{"compound": "barium silver gold antimonide Ba2AgAu4Sb3", "space_group": "P-4m2, no. 115", "method": "HSE", "computed band gap [eV]": 0.00}
{"compound": "C6H2Br2N2O", "space_group": "P212121, no. 19", "system": "P = 2 GPa", "method": "HSE06+D3", "computed lowest direct band-gap energy E_dir [eV]": 2.822}
{"compound": "Li2MnGeSe4", "space_group": "I-42m", "system": "spins parallel", "method": "PBEsol+U", "mean atomic volume [Å³/atom]": 23.7}
{"compound": "NbHf3C2Si2", "space_group": "P3m1, no. 156", "system": "uniaxially strained by +1.5% along [1-100]", "method": "TM", "average DOS within approximately ±0.2 eV of the Fermi level [states/eV per atom]": 0.449}
{"compound": "Pt2TiS2Se4", "space_group": "P3m1, no. 156", "system": "P = 0.5 GPa", "method": "GFN1-xTB (tight binding)", "remark": "doubtful: it relaxed to a cell whose proportions differ from the given one's by over 8%", "mean atomic volume [Å³/atom]": 17.8}
{"compound": "C9H9ClO3", "space_group": "P21, no. 4", "method": "r²SCAN", "orientationally averaged effective hole mass (harmonic average) [m_0]": 2.706}
{"compound": "AlPd2Cu intermetallic", "space_group": "P4/mmm, no. 123", "method": "GGA-PBEsol", "formation energy from the elements [eV per atom]": -0.64}
{"compound": "barium aluminum titanium oxide BaAl2TiO6", "space_group": "R-3, no. 148", "system": "in the BaAl2HfO6 lattice", "method": "GGA-PBEsol", "median optical transition energy [eV]": 7.482}
{"compound": "Rb2O8IBr", "space_group": "I-4m2, no. 119", "system": "P = 10 GPa", "method": "GGA-PBEsol", "computed band gap [eV]": 2.29}
{"compound": "Ba4SnGeBi4", "space_group": "Cm", "system": "+2.4% biaxial strain in the (010) plane", "method": "r²SCAN", "strain energy E_s [meV per atom]": 6.492, "half-trace of the in-plane stress tensor (compression negative) [GPa]": 1.162}
{"compound": "barium ruthenate", "space_group": "P21/m, no. 11", "method": "SCAN+rVV10", "formation energy from the elements [eV per atom]": -1.99}
{"compound": "CdMnAu2 intermetallic", "space_group": "Fm-3m, no. 225", "method": "WC", "magnetization M [μB per atom]": 1.02}
{"compound": "RhNi2Cu2Al5 intermetallic", "space_group": "P4mm, no. 99", "system": "-0.5% (001) biaxial strain", "method": "SevenNet-l3i5 (machine-learned potential)", "strain energy E_s [meV per atom]": 0.126, "half-trace of the in-plane stress tensor (compression negative) [GPa]": -0.337}
{"compound": "yttrium chromium silicide YCr2Si2", "space_group": "I4/mmm, no. 139", "system": "-1% (001) biaxial strain", "method": "TM", "average DOS within approximately ±0.2 eV of the Fermi level [states/eV per atom]": 0.433, "maximum spin magnetic moment on a single atom [μ_B]": 2.168, "strain energy E_s [meV per atom]": 2.274, "half-trace of the in-plane stress tensor (compression negative) [GPa]": -2.406}
{"compound": "rhodium palladium arsenide RhPdAs", "space_group": "P4/nmm, no. 129", "method": "r2SCAN+rVV10", "mean atomic volume [Å³/atom]": 15.4}
{"compound": "vanadium titanium tantalum germanide VTiTaGe3", "space_group": "Imm2, no. 44", "method": "vdW-DF-cx", "average DOS within approximately ±0.2 eV of the Fermi level [states/eV per atom]": 0.828}
{"compound": "HfTiSn2Se2Te6", "space_group": "P1", "method": "PET-OMat-S (machine-learned potential)", "remark": "doubtful: it includes the strain energy of another functional's geometry", "formation energy from the elements [eV per atom]": -0.48}
{"compound": "pyrite platinum pernitride", "system": "-1.5% (111) biaxial strain", "method": "N12", "m_e* [m_0]": 0.47}
{"compound": "3R-tantalum diselenide", "system": "P = 4 GPa", "method": "MS-B86bl", "average DOS within approximately ±0.2 eV of the Fermi level [states/eV per atom]": 0.750, "average Fermi velocity [10⁵ m/s]": 2.984}
{"compound": "lead(II) iodide", "system": "atomically thin sheet, biaxially strained in plane by -1%", "method": "r²SCAN", "electron affinity (EA) [eV]": 3.67}
{"compound": "B35 iron germanide", "system": "uniaxially strained by -3% along [0001]", "method": "GGA-PBEsol", "computed band gap [eV]": 0.00, "lab value": "unstrained FeGe (hexagonal kagome (CoSn type), P6/mmm): band gap 0 eV (metallic, no gap)"}
{"compound": "Ba2Ca2LiZn intermetallic", "space_group": "Amm2, no. 38", "method": "r2SCAN-L", "average DOS within approximately ±0.2 eV of the Fermi level [states/eV per atom]": 1.008}
{"compound": "magnesium vanadium oxide MgV2O4", "space_group": "I41/amd, no. 141", "system": "P = 10 GPa", "method": "PBEsol+SOC", "magnetization M [μB per atom]": 0.00}
{"compound": "cadmium cyanamide", "space_group": "P63/mmc, no. 194", "method": "DFT-LDA", "remark": "doubtful", "orientationally averaged effective hole mass (harmonic average) [m_0]": 1.265}
{"compound": "9R lithium metal", "space_group": "R-3m, no. 166", "method": "DFT-LDA", "bulk elastic modulus [GPa]": 16, "lab value": "Li (Im-3m): bulk modulus 11.5 GPa (compressibility)"}
{"compound": "MoPt2 intermetallic", "space_group": "Immm, no. 71", "system": "-2% (010) biaxial strain", "method": "PBEsol+DMFT", "highest long-lived on-site d-electron moment in the paramagnetic (PM) phase [μ_B]": 0.078, "max. instantaneous d moment [μ_B]": 1.777, "mass enhancement m*/m": 1.076}
{"compound": "titanium cobalt palladium silicide Ti2CoPd2Si4", "space_group": "P-3m1, no. 164", "system": "uniaxially strained by +0.8% along [11-20]", "method": "r2SCAN+rVV10", "mean atomic volume [Å³/atom]": 15.3}
{"compound": "Ti12FeCo3 intermetallic", "space_group": "C2/m, no. 12", "system": "under biaxial strain of -3% in the (001) plane, other dimensions fixed", "method": "GGA-PBEsol", "computed band gap [eV]": 0.00}
{"compound": "Pt4NiAg", "space_group": "P4/mmm", "system": "spins alternating (110) planes", "method": "GGA-PBEsol", "magnetization M [μB per atom]": 0.00}
{"compound": "yttrium indium aluminum nitride YIn2AlN4", "space_group": "P4/mmm, no. 123", "method": "r²SCAN", "orientationally averaged effective hole mass (harmonic average) [m_0]": 0.458}
{"compound": "SnAl2GaRhSc3Ge", "space_group": "Pm, no. 6", "method": "HSE", "computed band gap [eV]": 0.00}
{"compound": "barium zirconium palladium antimonide BaZrPd2Sb2", "space_group": "P-3m1, no. 164", "system": "+1.5% (0001) biaxial strain", "method": "PBEsol+DMFT", "highest long-lived on-site d-electron moment in the paramagnetic (PM) phase [μ_B]": 0.017, "max. instantaneous d moment [μ_B]": 0.688, "mass enhancement m*/m": 1.007}